Simulation summary

HSE06 predicts that CsYSe2 (P63/mmc) has a theoretical bandgap of 2.70 eV.

r²SCAN predicts that intermetallic Sr2AuZn4Al3 (P-4m2, no. 115) has a theoretical bandgap of 0.00 eV.

HSE06 gives CoSnF4 (cobalt tin fluoride) (C2, no. 5) a theoretical bandgap of 4.19 eV.

HSE06 gives In3CrS6 (indium chromium sulfide) (R3, no. 146) a theoretical bandgap of 2.24 eV.

HSE06 predicts that K3NpO2F5 (I41/amd) has a theoretical bandgap of 3.99 eV.

HSE06 predicts that Pb4EuSb3O13 (Cm, no. 8) has a theoretical bandgap of 2.50 eV.

HSE06 predicts that Mg2Zn2As3 (magnesium zinc arsenide) (C2/m, no. 12) has a theoretical bandgap of 0.55 eV.

HSE06 predicts that Rb2PbCuF6 (rubidium lead copper fluoride) (I4/m, no. 87) has a theoretical bandgap of 3.80 eV.

HSE06 predicts that BaHgF6 (barium mercury fluoride) (R-3m, no. 166) has a theoretical bandgap of 2.46 eV.

HSE06 predicts that Mn2O3Br (Pnma, no. 62) has a theoretical bandgap of 1.60 eV.

HSE06 gives Cs2NaCaBr5 (cesium sodium calcium bromide) (Cmc2_1, no. 36) a theoretical bandgap of 5.36 eV.

HSE06 gives Rb6PuO6 (rubidium plutonium oxide) (R-3, no. 148) a theoretical bandgap of 2.63 eV.

HSE06 predicts that C8H40N4O16P4 (P2_1/c, no. 14) has a theoretical bandgap of 7.81 eV.

HSE06 predicts that Cd2SnS4 (I-4) has a theoretical bandgap of 2.40 eV.

HSE06 gives C16H10HgN4S4 (C2, no. 5) a theoretical bandgap of 3.44 eV.

HSE06 predicts that SrZn2As2 (strontium zinc arsenide) (I4/mmm, no. 139) has a theoretical bandgap of 0.72 eV.

r²SCAN+rVV10 predicts that C7H14O6 (C2) has a theoretical bandgap of 5.37 eV.

r²SCAN+U+rVV10 predicts that CsFe2Br8 (cesium iron bromide) (C2/m, no. 12) has a theoretical bandgap of 0.00 eV.

HSE06 predicts that MgPt3(SO4)6 (R3, no. 146) has a theoretical bandgap of 2.15 eV.

HSE06 predicts that ZrAl2B28 (P1) has a theoretical bandgap of 0.55 eV.

r²SCAN gives BiRh2Se2 (P21/m) a theoretical bandgap of 0.00 eV.

HSE06 predicts that SrRhF5 (strontium rhodium fluoride) (C2/c, no. 15) has a theoretical bandgap of 2.96 eV.

HSE06 gives ordered La3IrTe1.5Se0.5 (C2/m, no. 12) a theoretical bandgap of 0.00 eV.

HSE06 predicts that Tl2CdSnSe4 (thallium cadmium tin selenide) (I-42m, no. 121) has a theoretical bandgap of 1.11 eV. As measured, Tl2CdSnSe4 (I-42m) has a band gap of 1.32 eV (300 K, optical absorption).

HSE06 predicts that Ag6HfF12 (silver hafnium fluoride) (R-3, no. 148) has a theoretical bandgap of 0.00 eV.

HSE06 gives Ba2ZnS3 (barium zinc sulfide) (Pnma, no. 62) a theoretical bandgap of 2.91 eV. Measurements on it find a band gap of 3.18 eV (powder, optical absorption spectrum).

r²SCAN+U+rVV10 gives MnSnVCl6 (manganese tin vanadium chloride) (P-31c, no. 163) a theoretical bandgap of 2.53 eV.

HSE06 gives Hg3ZrSe2Cl6 (P2_1/c, no. 14) a theoretical bandgap of 3.82 eV.

HSE06 gives FrBeF3 (francium beryllium fluoride) (Pnma, no. 62) a theoretical bandgap of 8.23 eV.

HSE06 predicts that KBi(CO3)2 (C2/c, no. 15) has a theoretical bandgap of 5.75 eV.

r²SCAN+U gives Tl2FeCrF6 (thallium iron chromium fluoride) (I4/mmm, no. 139) a theoretical bandgap of 1.49 eV.

HSE06 gives K2NaCu2Cl6 (C2/m) a theoretical bandgap of 0.08 eV.